r2SCAN gives the (101) surface of Mg2ZnN2 (I4/mmm) (remark: on (101), C next to Mg, H to N) a r2SCAN energy of CH$_4$ fragments coadsorbed on neighboring sites of 0.44 eV.

r2SCAN predicts that a (151)-oriented surface of TaW$_2$B$_3$ (#63) has a surface formation energy of 2.85 J m-2.

HSE06 gives CsCdZn3Ga3Al2Te3Se9 (P1) a calculated energy band gap of 2.53 eV.

r2SCAN predicts that a H interstitial (H$_{\mathrm{i}}$) in Zr$_3$Ti$_4$Al$_{13}$ (#123) has a binding energy E$_b$ of one inserted H atom of 0.95 eV, a ΔV on adding one H atom of -0.9 Å^3 and a difference in total cell magnetic moment (with minus without one interstitial H atom) of -2.17 Bohr magnetons.

r2SCAN predicts that CdGa$_{35}$N$_{36}$ (#156) has a volume per atom of 11.5 Å³ per atom.

the study of a defect (r²SCAN, against HSE06's band edges) predicts that substitutional Hf on the Ta site (HfTa) in Ag$_3$TaS$_4$ (#215) has a defect formation energy at mid-gap under the most favorable growth conditions of 0.52 eV.

r2SCAN predicts that TbVSi (#129) (remark: 4f levels left out) has a calculated energy band gap of 0.00 eV.

r²SCAN+rVV10 predicts that HfZrO$_4$ (#14) has a shear elastic modulus of 103 GPa and a Young's modulus of 268 GPa.

PBEsol gives a (001)-oriented surface of BaPtAu$_2$Ga$_4$ (#123) a WF of 1.88 eV.

PBEsol predicts that Li$_{13}$Zn$_{11}$N$_{12}$ (#1) has a volume per atom of 9.4 Å³ per atom.

HSE06 gives thortveitite-type Mg$_2$As$_2$O$_7$ (#12) a ΔE$_f$ of -1.94 eV per atom.

r2SCAN predicts that Zr$_2$O (#162) has an average surface energy γ$_{avg}$ of the Wulff particle of 1.78 J m-2, a surface area fraction of the dominant form on the equilibrium crystal shape of 41 %, a Wulff shape flatness of 1.04, an elongation of the Wulff shape of 1, a sphericity of the Wulff shape of 0.94 and a formation energy of a 5 nm nanoparticle of -1.761 eV per atom.

r2SCAN predicts that Ag$_2$MnCrSe$_4$ (#160) (remark: the magnetic order is undecided) has a net spin moment of 0.88 μ_B/atom.

HSE06 predicts that KSCN (Pbcm) has a calculated E$_g$^dir of 5.34 eV.

r2SCAN predicts that Ga$_{12}$O$_{17}$ (#12) has a net spin moment of 0.00 μ_B/atom.

r²SCAN+rVV10 predicts that KNbO2 (P21/m) has a volumetric mass density of 5.32 g/cm3, a decomposition energy ΔE$_d$ (compound minus competing phases) of 123 meV per atom, a cohesive energy (E$_{coh}$) of 5.62 eV per atom and a N(E$_F$) of 0.23 per eV per atom.

DD-r²SCANH with spin-orbit coupling gives CuSi$_2$N$_3$ (#36) a calculated energy band gap of 3.90 eV.

r2SCAN predicts that Mg$_2$SnO$_4$ (#55) has a volume per atom of 11.1 Å³ per atom.

HSEsol predicts that Zn$_{16}$Ge$_{15}$Sb$_{32}$Te (#81) has a volume per atom of 28.3 Å³ per atom.

r2SCAN gives Ta$_8$Pt$_2$C$_7$ (#166) a net spin moment of 0.00 μ_B/atom.

r2SCAN predicts that TbGa$_3$ (#221) has a shear elastic modulus of 41 GPa and a Young's modulus of 104 GPa.

G0W0@r²SCAN (with r²SCAN's spin-orbit coupling added) gives AuAlTe$_2$ (#122) a calculated smallest direct gap from G0W0 with spin-orbit coupling of 1.20 eV and a calculated G0W0+SOC direct–fundamental gap difference of 0.00 eV.

r2SCAN gives the (100) surface of FeCoSi2 (P21) (remark: on (100), with the saddle 0.55 eV below the gas) an E$_a$(H$_2$(g) dissociative adsorption, r2SCAN) of 0 eV.

r²SCAN+rVV10 gives CsMgI$_3$ (#194) a shear elastic modulus of 5 GPa and a Young's modulus of 13 GPa.

r2SCAN gives NbO$_2$ (#141) a volumetric mass density of 5.85 g/cm3, a decomposition energy ΔE$_d$ (compound minus competing phases) of 72 meV per atom, a cohesive energy (E$_{coh}$) of 6.76 eV per atom and a N(E$_F$) of 0.24 per eV per atom. Experimentally, NbO2 (I41/a) has a density of 5.9 g/cm³ (X-ray). Experimentally, NbO2 (tetragonal, I41/a) has a cohesive energy of 6.9272 eV per atom (0 K).

r2SCAN predicts that Sr$_2$Th$_3$Hf$_5$N$_{10}$ (#12) has a bulk modulus of 197 GPa.

r2SCAN predicts that a (213)-oriented surface of ScTaAl$_2$ (#139) has a WF of 3.76 eV.

r2SCAN predicts that SrRuO3 (P321) has a volumetric mass density of 5.55 g/cm3, a decomposition energy ΔE$_d$ (compound minus competing phases) of 53 meV per atom and a cohesive energy (E$_{coh}$) of 5.32 eV per atom. In the lab, SrRuO3 (orthorhombic, Pnma) shows a density of 6.484 g/cm³.

r2SCAN predicts that a (10-1)-oriented surface of Bi$_3$GeVMoO$_{12}$ (#1) has a surface formation energy of 0.56 J m-2.

r²SCAN+rVV10 predicts that Hf$_3$TeSe (#107) has a net spin moment of 0.00 μ_B/atom.

r2SCAN predicts that a neutral Se vacancy in Al4As2Se3 (Imm2) has a ΔM$_{tot}$ per vacancy of 0.00 Bohr magnetons.

HSE06 predicts that Sr$_3$TeO$_6$ (#2) has a volume per atom of 14.4 Å³ per atom. Experiment gives Sr3TeO6 (P-1) a volume of 14.36 Å³/atom (296 K, diffraction).